HSE06 run on γ-Si3N4 in Fd-3m, +3.6% shear strain between [001] and [110] finished: calculated minimum direct energy gap = 4.327 eV; vs experiment: unstrained Si3N4 (cubic spinel, Fd-3m): band gap 4.8 eV (powder, soft X-ray absorption and emission spectroscopy)
PBEsol run on AuMoV2 in P4/mmm, on the lattice of Ti2MoAu finished: near-Fermi-level density of states (DOS, window half-width ≈ 0.2 eV) = 1.209 states/eV per atom, mean carrier speed at the Fermi energy = 2.497 10⁵ m/s, direction-averaged ω_p = 4.221 eV, in-plane Drude plasma frequency = 4.207 eV, bare c-axis plasma frequency ω_p,c = 4.249 eV, direction-averaged ρλ = 8.527 10⁻¹⁶ Ω m²
optB88-vdW run on ScBaSiF in P4/nmm, +1.5% biaxial strain in the (100) plane, other dimensions held finished: calculated bandgap energy = 0.59 eV
PBEsol run on ZrHf3C2N2 in P4mm finished: near-Fermi-level density of states (DOS, window half-width ≈ 0.2 eV) = 0.200 states/eV per atom
PET-MAD-S 1.6+D3(BJ) (machine-learned potential) run on K4InI3Br2 in C2/m finished: bulk modulus = 15 GPa
HSE06 run on Pd3Sc2Mg in P4/mmm, +2.4% uniaxial strain along [110] (remark: without LO-TO splitting) finished: highest optical phonon frequency at Γ = 284 cm⁻¹
PBEsol run on CrVZr2 in R-3m finished: calculated bandgap energy = 0.00 eV
PET-OMAD-S (machine-learned potential) run on Ga2TiMg in P4/mmm finished: elastic stiffness coefficient c44 = 61.25 GPa, Poisson's ratio (Hill) = 0.233, speed of sound (longitudinal, polycrystalline) = 5.292 km/s, transverse elastic wave velocity in the polycrystal = 3.121 km/s, Debye temperature from elastic constants = 409.5 K
HSE06 run on BiAgFr2Br5Cl in I4mm (remark: doubtful: it includes the strain energy of another functional's geometry) finished: enthalpy of mixing ΔH_mix from the Fm-3m end members Fr2AgBiCl6 and Fr2AgBiBr6 = 2.104 meV per atom
HSE06 run on K2NiF4-type Rb2MgF4 in I4/mmm finished: mean atomic volume = 16.5 Å^3/atom
PBEsol run on Ca4SeTe3 in Cmmm finished: minimum optical phonon frequency ω_min at the Γ point (imaginary modes negative) = 58.64 cm⁻¹, orientationally averaged electronic relative permittivity ε_r,∞ = 6.669, orientationally averaged refractive index in the long-wavelength limit = 2.582
MS2 run on Ag2CaSe2 in I4/mmm finished: formation enthalpy = -0.74 eV per atom
PET-OMAD-S+D3(BJ) (machine-learned potential) run on Ag2HgGeSe3Te in Cm, at 2 GPa finished: mean atomic volume = 23.8 Å^3/atom
GAM run on AlLu in Pm-3m finished: near-Fermi-level density of states (DOS, window half-width ≈ 0.2 eV) = 0.403 states/eV per atom, mean carrier speed at the Fermi energy = 7.069 10⁵ m/s, Hill-averaged shear modulus G_H = 55.17 GPa, aggregate Young's modulus Y (VRH) = 136.5 GPa, elastic stiffness coefficient c11 = 116.1 GPa, elastic stiffness coefficient c12 = 71.80 GPa
rVV10 run on Sn3S2Se4 in P3m1, +0.5% uniaxial strain along [0001] finished: strain energy per atom = 0.054 meV per atom, uniaxial stress (tension positive) = 0.134 GPa
HSEsol run on ZnCuCd2O4 in P-42m finished: total magnetic moment per atom = 0.12 Bohr magnetons per atom
PBEsol run on NaMgAu2In2 in P-3m1 finished: mean atomic volume = 20.5 Å^3/atom
HSE06 run on In3Ga2Sb5 in Cm finished: hole conductivity effective mass (directional harmonic mean) = 0.059 m_e
PBEsol run on Zn2Ni2Co3FeN2 in Fmmm finished: total magnetic moment per atom = 0.42 Bohr magnetons per atom
PBEsol run on PtCu3 in Pm-3m finished: bulk resistivity at room temperature = 3.4 μΩ cm; vs experiment: resistivity 2.7 μΩ cm (298 K, ordered, phonon part only)
PBEsol run on GaInP2 in P3m1, at 0.5 GPa finished: calculated minimum direct energy gap = 0.637 eV; vs experiment: Ga0.5In0.5P (alloy, F-43m) at ambient pressure: band gap 1.9 eV (298 K, direct, random alloy (disordered Ga/In))
vdW-DF3-opt2 run on Cs2CaI2Cl2 in I4/mmm finished: hole conductivity effective mass (directional harmonic mean) = 1.160 m_e, Hill-averaged shear modulus G_H = 5.59 GPa, aggregate Young's modulus Y (VRH) = 14.93 GPa, elastic stiffness coefficient c11 = 31.92 GPa, elastic stiffness coefficient c12 = 1.02 GPa, elastic stiffness coefficient c13 = 9.01 GPa
HSE06 run on KNa2LaI6 in R3 finished: calculated bandgap energy = 4.58 eV
HSE06 run on Cd3S2Se in P63mc (remark: doubtful: it includes the strain energy of another functional's geometry) finished: formation enthalpy = -0.78 eV per atom